DFT results

Q: What does rSCAN give for TiWMoNi in F-43m, #216?
A: The DOS near EF (about ±0.2 eV) is 1.213 states/eV per atom and the average band velocity magnitude at EF is 2.816 10⁵ m/s.

Q: What does r2SCAN meta-GGA give for TiGa3 in P4/mmm (on the lattice of TiAl3)?
A: The DOS near EF (about ±0.2 eV) is 0.581 states/eV per atom, the average band velocity magnitude at EF is 5.026 10⁵ m/s, the ħω_p (directional average) is 5.448 eV, the intraband plasma frequency ωp (E ∥ ab) is 5.464 eV, the Drude plasma frequency for light polarized along c is 5.417 eV and the bulk resistivity × MFP, directional mean is 9.861 10⁻¹⁶ Ω m².

Task: estimate the PBE+D3(BJ) result for AgAl3 in P-6m2, #187.
Answer: DOS near EF (about ±0.2 eV) 0.325 states/eV per atom and average band velocity magnitude at EF 10.38 10⁵ m/s

Task: estimate the GGA-PBE result for AuCu2In in P3m1 (on the lattice of AuAg2In).
Answer: DOS near EF (about ±0.2 eV) 0.294 states/eV per atom

Task: estimate the r2SCAN meta-GGA result for PtAg3 in Pmmm, #47.
Answer: DOS near EF (about ±0.2 eV) 0.309 states/eV per atom, average band velocity magnitude at EF 8.586 10⁵ m/s, ħω_p (directional average) 6.556 eV and bulk resistivity × MFP, directional mean 11.22 10⁻¹⁶ Ω m²

In the lab, NbN (Fm-3m) shows a plasma energy of 8.89 eV (film, Drude-Lorentz fit to a published dielectric function).
Q: What does DFT-LDA give for WC-type NbN in P-6m2, #187 (-2% uniaxial deformation along [11-20])?
A: The DOS near EF (about ±0.2 eV) is 0.116 states/eV per atom, the ħω_p (directional average) is 1.890 eV, the bulk resistivity × MFP, directional mean is 51.70 10⁻¹⁶ Ω m², the E_strained − E_unstrained is 7.522 meV atom⁻¹ and the stress along the uniaxial loading direction (positive for tension) is -11.35 GPa.

Task: estimate the GGA-PBE result for CuAl in P4/mmm, #123.
Answer: DOS near EF (about ±0.2 eV) 0.313 states/eV per atom, average band velocity magnitude at EF 9.536 10⁵ m/s, ħω_p (directional average) 8.213 eV, intraband plasma frequency ωp (E ∥ ab) 7.649 eV, Drude plasma frequency for light polarized along c 9.237 eV and bulk resistivity × MFP, directional mean 8.070 10⁻¹⁶ Ω m²

Task: estimate the vdW-DF2 result for Mo3Ni in Pm-3m, #221.
Answer: DOS near EF (about ±0.2 eV) 0.926 states/eV per atom and average band velocity magnitude at EF 4.947 10⁵ m/s

Experimentally, unstrained Li (Im-3m) has a plasma energy of 6.4 eV (by fitting optical data) and a plasma energy of 6.4 eV (Drude fit to optical data).
Task: estimate the WC result for Li in Im-3m (-1.5% biaxial strain in the (001) plane).
Answer: DOS near EF (about ±0.2 eV) 0.476 states/eV per atom, average band velocity magnitude at EF 8.429 10⁵ m/s, ħω_p (directional average) 6.758 eV, intraband plasma frequency ωp (E ∥ ab) 6.777 eV, Drude plasma frequency for light polarized along c 6.722 eV and bulk resistivity × MFP, directional mean 9.381 10⁻¹⁶ Ω m²

Q: What does GGA-PBEsol give for TaNbRu2 in P4/mmm, #123?
A: The DOS near EF (about ±0.2 eV) is 0.874 states/eV per atom, the average band velocity magnitude at EF is 3.960 10⁵ m/s, the shear modulus (VRH average) is 88.34 GPa, the Hill Young's modulus EH is 237.6 GPa, the elastic constant C11 is 422.9 GPa and the elastic constant C12 is 151.4 GPa.

Q: What does WC give for rutile OsO2 (P = 10 GPa)?
A: The DOS near EF (about ±0.2 eV) is 0.433 states/eV per atom.

Q: What does revPBE give for NbRh in P63/mmc?
A: The DOS near EF (about ±0.2 eV) is 0.779 states/eV per atom and the average band velocity magnitude at EF is 4.282 10⁵ m/s.

Q: What does GGA-PBE give for CaNi2Si2 in I4/mmm, #139 (at the lattice parameters of LaNi2Si2)?
A: The DOS near EF (about ±0.2 eV) is 0.614 states/eV per atom.

Task: estimate the DFT-LDA result for CaNi2P2 in I4/mmm, #139 (at the lattice parameters of CaNi2Si2).
Answer: DOS near EF (about ±0.2 eV) 0.456 states/eV per atom

Task: estimate the optB88-vdW result for NiAs-type PtSb in P63/mmc, #194.
Answer: DOS near EF (about ±0.2 eV) 0.476 states/eV per atom and average band velocity magnitude at EF 7.923 10⁵ m/s

Task: estimate the DFT-LDA result for CuZnN in F-43m, #216.
Answer: DOS near EF (about ±0.2 eV) 0.139 states/eV per atom

Task: estimate the r2SCAN meta-GGA result for rock-salt LaS.
Answer: DOS near EF (about ±0.2 eV) 0.551 states/eV per atom, average band velocity magnitude at EF 7.276 10⁵ m/s, ħω_p (directional average) 5.830 eV and bulk resistivity × MFP, directional mean 11.28 10⁻¹⁶ Ω m²

As measured, Ir (Fm-3m) has a product of resistivity and mean free path of 3.8 10⁻¹⁶ Ω m² (film, 295 K, by Fuchs' model, Fuchs-Sondheimer fit of resistivity against thickness).
Task: estimate the GGA-PBE result for Ir (+3% (001) biaxial strain, out-of-plane dimension fixed).
Answer: DOS near EF (about ±0.2 eV) 1.062 states/eV per atom, average band velocity magnitude at EF 7.029 10⁵ m/s, ħω_p (directional average) 9.931 eV, intraband plasma frequency ωp (E ∥ ab) 9.989 eV, Drude plasma frequency for light polarized along c 9.813 eV and bulk resistivity × MFP, directional mean 3.846 10⁻¹⁶ Ω m²

Q: What does r2SCAN meta-GGA give for Mo3Ir in Pm-3n (on the lattice of Nb3Ir) (remark: doubtful)?
A: The DOS near EF (about ±0.2 eV) is 1.202 states/eV per atom.

Task: estimate the r2SCAN+SOC result for hexagonal ReB2 in P63/mmc.
Answer: DOS near EF (about ±0.2 eV) 0.203 states/eV per atom

Task: estimate the r2SCAN meta-GGA result for rhombohedral Sb in R-3m, #166 (P = 2 GPa) (remark: doubtful).
Answer: DOS near EF (about ±0.2 eV) 0.115 states/eV per atom

Q: What does GGA-PBEsol give for 211 MAX phase Ti2CAl?
A: The DOS near EF (about ±0.2 eV) is 0.333 states/eV per atom.

Q: What does GGA-PBEsol give for L12 Ag3In (P = 7.5 GPa) (remark: doubtful)?
A: The DOS near EF (about ±0.2 eV) is 0.275 states/eV per atom.

Task: estimate the GGA-PBE result for double perovskite Ba2LaIrO6 in R-3, #148 (at the lattice parameters of Ba2LaTaO6).
Answer: DOS near EF (about ±0.2 eV) 0.363 states/eV per atom, DOS spin polarization near EF -86.77 % and maximum spin magnetic moment on a single atom 1.092 μ_B

Q: What does GGA-PBEsol give for ε-TiH2 in I4/mmm (at 5 GPa)?
A: The DOS near EF (about ±0.2 eV) is 0.335 states/eV per atom, the average band velocity magnitude at EF is 2.745 10⁵ m/s, the ħω_p (directional average) is 3.306 eV, the intraband plasma frequency ωp (E ∥ ab) is 3.222 eV, the Drude plasma frequency for light polarized along c is 3.467 eV and the bulk resistivity × MFP, directional mean is 15.05 10⁻¹⁶ Ω m².

Task: estimate the GGA-PBE result for CaSn in Cmcm.
Answer: DOS near EF (about ±0.2 eV) 0.507 states/eV per atom and average band velocity magnitude at EF 4.269 10⁵ m/s

Task: estimate the GGA-PBE result for Nb2CSn MAX phase.
Answer: DOS near EF (about ±0.2 eV) 0.416 states/eV per atom

Task: estimate the GGA-PBEsol result for rock-salt ScN in Fm-3m, #225 ((001) in-plane biaxial strain of +0.75%).
Answer: DOS near EF (about ±0.2 eV) 0.028 states/eV per atom, E_strained − E_unstrained 1.831 meV atom⁻¹ and half-trace of the in-plane stress tensor (compression negative) 3.427 GPa

Q: What does r2SCAN meta-GGA give for WGeSi in I4mm?
A: The DOS near EF (about ±0.2 eV) is 0.102 states/eV per atom.

Task: estimate the GGA-PBEsol result for Ag2AuGe in F-43m, #216 (at the lattice parameters of Li2AuGe).
Answer: DOS near EF (about ±0.2 eV) 0.233 states/eV per atom and average band velocity magnitude at EF 9.036 10⁵ m/s

Task: estimate the GGA-PBEsol result for hexagonal close-packed Re.
Answer: DOS near EF (about ±0.2 eV) 0.845 states/eV per atom, average band velocity magnitude at EF 5.571 10⁵ m/s, ħω_p (directional average) 7.763 eV, intraband plasma frequency ωp (E ∥ ab) 7.144 eV, Drude plasma frequency for light polarized along c 8.873 eV and bulk resistivity × MFP, directional mean 5.817 10⁻¹⁶ Ω m²

Measurements on CdTe (F-43m) find a shear modulus of 14.2 GPa and a Young's modulus of 35.9 GPa (ceramic, 298 K, hot pressed). Measurements on CdTe (zincblende, F-43m) find a Poisson's ratio of 0.41.
Task: estimate the GGA-PBEsol result for rock-salt CdTe in Fm-3m, #225.
Answer: DOS near EF (about ±0.2 eV) 0.435 states/eV per atom, average band velocity magnitude at EF 5.902 10⁵ m/s, shear modulus (VRH average) 22.07 GPa, Hill Young's modulus EH 58.60 GPa, energy relative to zinc blende 122.4 meV atom⁻¹ and Hill-averaged Poisson ratio 0.328